Crystal, Space group, Case, Method, Volume [Å³ per atom], lab value
rhombohedral B2 S4 Sr1, #148, -, r²SCAN, 22.6, volume 21.93 Å³/atom (diffraction)
orthorhombic Cu2 O3 Sr1, #59, -, LDA, 12.6, -
orthorhombic Pt4 Ti1 Zr3, #47, -, r²SCAN, 18.1, -
hexagonal magnesium silicon nitride, #187, -, LDA, 12.5, -
monoclinic Mo3 S2 Se4, #8, +1.5% biaxial strain in the (001) plane, r2SCAN+D3(BJ), 20.0, -
monoclinic Ge2 Ir1 Ni1, #14, -2.25% biaxial strain in the (001) plane, r²SCAN, 14.1, -
monoclinic Cu2 La3 Sn4, #12, -, r2SCAN+rVV10, 26.3, -
Sb, P4/mmm, -, GGA-PBEsol, 28.7, Sb (R-3m): volume 30.20 Å³/atom (diffraction)
URe2, P63/mmc, +2% uniaxial strain along [0001], r²SCAN, 18.0, unstrained URe2 (P63/mmc): volume 18.24 Å³/atom (diffraction)
monoclinic Be1 Cd3 S2 Te2, #6, +1.5% biaxial strain in the (001) plane, GGA-PBEsol, 26.7, -
trigonal Au3 Co3 In5 Pd1, #156, -, GGA-PBEsol, 18.7, -
orthorhombic Se1 Te7 Zn8, #25, -, LDA, 27.2, -
tetragonal plumbous fluoride, #129, -, PET-OMAD-S (machine-learned potential), 15.4, PbF2 (Fm-3m): volume 17.46 Å³/atom (diffraction)
hexagonal Au1 Bi1 Ca1, #186, -1.5% biaxial strain in the (0001) plane, PET-MAD-S 1.6 (machine-learned potential), 25.8, unstrained Au1 Bi1 Ca1 (F-43m): volume 26.80 Å³/atom (diffraction)
tetragonal Mg1 Pt9 Ti2, #123, -, GGA-PBEsol, 14.8, -
monoclinic Al1 Ca4 Ni4, #12, -, HISS, 20.6, -
tetragonal Fe2 Ga2 Ir2 Ta1 Zr1, #115, -, r²SCAN, 14.5, -
rhombohedral Al1 As7 B6, #146, -, HSE06, 14.7, -
tetragonal Pd1 Sc2 Ti1, #123, -, LDA, 17.8, -
rhombohedral K1 Sc1 Se1 Te1, #160, -, GGA-PBEsol, 28.1, -
monoclinic Ba2 Bi1 O1 P1 Zn2, #8, -, HSE06, 24.5, -
monoclinic Al1 As3 B1 Ga1, #8, -, r²SCAN, 19.5, -
monoclinic tungsten(VI) oxytetrafluoride, #15, -, r2SCAN+rVV10, 14.2, WOF4 (C2/m): volume 14.86 Å³/atom (diffraction)
trigonal Cl6 Cs1 Mn1 Sc1, #149, -, r²SCAN, 32.3, -